Simulation summary

Task: estimate the r²SCAN+rVV10 result for Al3As2Sb [Imm2] (remark: doubtful: it includes the strain energy of another functional's geometry).
Answer: formation energy per atom -0.46 eV atom⁻¹

Q: What does PBE give for Co3NiTe4 [P2/m]?
A: The theoretical density is 8.692 g/cm³, the average nearest-neighbor distance is 2.614 Å, the lattice parameter a is 5.287 Å, the b is 3.948 Å, the c is 6.827 Å and the β angle of the conventional unit cell is 90.08 deg.

Task: estimate the PBEsol result for SiWO4 [Cmmm] (constrained to the SiGeO4 lattice).
Answer: lowest zone-center optical phonon frequency (negative if imaginary) -173.7 cm⁻¹

Task: estimate the RPBE result for ScZnTlC2 [P-4m2] (constrained to the ScZnInC2 lattice) (remark: doubtful).
Answer: density of states within about 0.2 eV of the Fermi energy 0.157 states/eV per atom

Q: What does LDA give for SnGeSi4 [C222] (remark: doubtful: it includes the strain energy of another functional's geometry)?
A: The formation energy per atom is 0.09 eV atom⁻¹.

Task: estimate the GFN1-xTB (tight binding) result for PbSe (lead monoselenide) [I4/mmm].
Answer: energy relative to the rock-salt phase 1.66 meV atom⁻¹

Q: What does PET-OMAD-S+D3(BJ) (machine-learned potential) give for GaB4N3As2 [Cm]?
A: The formation energy per atom is -0.20 eV atom⁻¹.

Q: What does HSE06@PBE give for InAl2As3 [C222] (under uniaxial strain of -0.8% in the [010] direction)?
A: The calculated Eg (direct) is 1.841 eV.

Task: estimate the rev-vdW-DF2 result for ScGe2SbTe5 [P3m1] (+0.5% biaxial strain in the (10-10) plane).
Answer: calculated Eg (direct) 0.424 eV

Task: estimate the PET-OMat-S (machine-learned potential) result for SnAsGe2 [Pmm2].
Answer: lowest zone-center optical phonon frequency (negative if imaginary) 56.12 cm⁻¹

Q: What does SevenNet-0 (machine-learned potential) give for BaSrSnTiO6 [Pmmm]?
A: The G_Hill is 89.79 GPa and the isotropic Young's modulus in the Voigt–Reuss–Hill (VRH) scheme is 225.2 GPa.

Task: estimate the r2SCAN result for MoNbRu2 [I4/mmm] (+3.6% [001]/[110] shear strain).
Answer: calculated band gap 0.00 eV

Q: What does PBE give for CsYCr2O6 [P4/mmm]?
A: The D(EF) is 0.279 states/eV per atom, the degree of spin polarisation around EF is 100 % and the largest on-site spin moment is 1.634 Bohr magnetons.

Task: estimate the MACE-MPA-0 (machine-learned potential) result for Tl2LaLuS4 [C2/m] (remark: without LO-TO splitting).
Answer: maximum zone-center phonon frequency (no LO-TO splitting) 252 cm⁻¹

Q: What does PBE give for TiTaCAl [R3m]?
A: The mean atomic volume is 14.3 Å^3/atom.

Q: What does GFN1-xTB (tight binding) give for WSeS (tungsten sulfide selenide) [Cm]?
A: The mean atomic volume is 17.8 Å^3/atom.

Q: What does r²SCAN+D3(BJ) give for Hf3ZrS5Se3 [Cm] (-1% biaxial strain in the (100) plane)?
A: The effective mass of electrons is 0.54 m_e.

Q: What does HSE06@PBE give for In2O3 (diindium trioxide) [C2/m]?
A: The calculated Eg (direct) is 2.491 eV.
As measured, In2O3 (bixbyite, Ia-3) has a band gap of 2.9 eV (direct).

Task: estimate the PET-OMat-S (machine-learned potential) result for TaNbSi2 [R-3m].
Answer: mean atomic volume 17.2 Å^3/atom

Q: What does B3LYP give for ZnSnO2 [P4mm] (under 4 GPa)?
A: The calculated band gap is 2.18 eV.

Q: What does PBEsol give for PbMn2GeO6 [P4mm]?
A: The largest on-site spin moment is 2.244 Bohr magnetons.

Q: What does PBEsol give for Mn2Co2N [Cmmm]?
A: The calculated band gap is 0.00 eV.

Task: estimate the PBEsol result for SnSi5 [P3m1] (+2.4% [0001]/[11-20] shear strain).
Answer: strain-induced change in total energy 1.587 meV atom⁻¹ and shearing stress (τ) 1.003 GPa

Task: estimate the PET-OMat-S (machine-learned potential) result for SnSiO4 [F-43m].
Answer: G_Hill 22.02 GPa, isotropic Young's modulus in the Voigt–Reuss–Hill (VRH) scheme 61.77 GPa, elastic modulus C11 120.3 GPa, elastic modulus C12 98.63 GPa and elastic modulus C44 35.21 GPa

Q: What does PBE+U give for K3CrF7 [P4/mbm]?
A: The formation energy per atom is -2.96 eV atom⁻¹.

Q: What does SevenNet-0 (machine-learned potential) give for CaMgCl4 [C2/m] (C2/m ordered phase, 50% dissimilar pairs) (remark: doubtful: it includes the strain energy of another functional's geometry)?
A: The formation energy per atom is -2.17 eV atom⁻¹.

Task: estimate the r2SCAN result for CoTi2O4 [Fd-3m] (constrained to the CoCr2O4 lattice).
Answer: average nearest-neighbor distance 1.945 Å and ⟨d⟩ from the Ti site to its 6 NNs 2.018 Å

Q: What does LDA give for S (elemental sulfur) [P3_221] (remark: doubtful: it relaxed to a cell whose proportions differ from the given one's by over 8%)?
A: The mean atomic volume is 20.7 Å^3/atom.
In experiments on S (Fddd), the volume is 25.52 Å³/atom (diffraction).

Q: What does PET-MAD-S 1.6 (machine-learned potential) give for TiGe2O6 [C2]?
A: The mean atomic volume is 15.2 Å^3/atom.

Q: What does PBE0@PBE give for ZrSiO4 [I41/amd]?
A: The calculated band gap is 7.64 eV.
Measurements on it find a band gap of 6.5 eV (body-centred tetragonal, approximate).

Q: What does r2SCAN give for SnPbSi2Ge4 [I-4] (-1% (001) biaxial strain)?
A: The strain perpendicular to the (001) plane is 0.785 %.

Task: estimate the RPBE result for Cu3Ag3Sn2 [R3m].
Answer: density of states within about 0.2 eV of the Fermi energy 0.236 states/eV per atom